DFT results

Q: What does PBEsol give for cubic AlP (-1% biaxial strain in the (001) plane)?
A: The lowest optical phonon at the zone centre (negative if imaginary) is 438.8 cm⁻¹, the mean lattice thermal conductivity at 300 K is 86.64 W/(m K), the lattice thermal conductivity across the c axis at 300 K is 86.43 W/(m K), the lattice thermal conductivity along the c axis at 300 K is 87.05 W/(m K) and the mean lattice thermal conductivity at 300 K with a single isotope of each element is 86.64 W/(m K).
Measurements on unstrained AlP (cubic, F-43m) find a thermal conductivity of 92 W/(m K). Measurements on unstrained AlP (zincblende, F-43m) find a thermal conductivity of 90 W/(m K) (298 K).

Task: estimate the PBE result for O3-RhNaO₂ (remark: doubtful).
Answer: electron effective mass 0.87 m_e

Task: estimate the revPBE result for rutile-type OsO₂ (+2% biaxial strain in the (001) plane).
Answer: density of states within about 0.2 eV of the Fermi level 0.573 states/eV per atom

Task: estimate the PET-OMAD-S (machine-learned potential) result for AlScIn2N4 (R-3m).
Answer: formation energy -0.69 eV/atom

Task: estimate the PET-OMat-S (machine-learned potential) result for SnPb₂S₂Se (No. 139).
Answer: formation energy -0.51 eV/atom

Q: What does PBE+D3 give for rock-salt SrTe (No. 225) (at 2 GPa)?
A: The volume is 34.9 Å³/atom.

Task: estimate the LDA+SOC result for Zr₂HfN₃ (No. 164) (remark: doubtful: it includes the strain energy of another functional's geometry).
Answer: formation energy -2.19 eV/atom

Q: What does PBEsol give for cuprite (Cu₂O) (at 16 GPa)?
A: The lowest optical phonon at the zone centre (negative if imaginary) is 49.65 cm⁻¹.

Q: What does PBEsol give for CsCl-type RbI (No. 221)?
A: The Poisson's ratio (Hill average) is 0.261, the longitudinal speed of sound in a polycrystal is 2.382 km/s, the transverse speed of sound in a polycrystal is 1.354 km/s and the elastic Debye temperature is 129.6 K.
As measured, RbI (Fm-3m) has a Poisson's ratio of 0.303 (isotropic average of measured elastic constants) and a transverse speed of sound of 1.198 km/s (298 K). As measured, RbI (NaCl structure, Fm-3m) has a longitudinal speed of sound of 2.231 km/s (polycrystal, derived from elastic constants and density, VRH average). As measured, RbI (NaCl type, Fm-3m) has a Debye temperature of 99 K (298 K, diffraction, X-ray Debye-Waller factors).

Q: What does vdW-DF-C09 give for HfPtSi (F-43m)?
A: The formation energy is -1.00 eV/atom.

Task: estimate the MACE-MPA-0 (machine-learned potential) result for ScSe (No. 225) (on the lattice of ScS).
Answer: shear modulus (Hill average) 68.34 GPa, Young's modulus (Hill average) 179.9 GPa, elastic constant C11 390.1 GPa, elastic constant C12 49.32 GPa, elastic constant C44 33.01 GPa and Poisson's ratio (Hill average) 0.316

Task: estimate the MACE-MPA-0 (machine-learned potential) result for RuHfN (No. 156).
Answer: volume 13.3 Å³/atom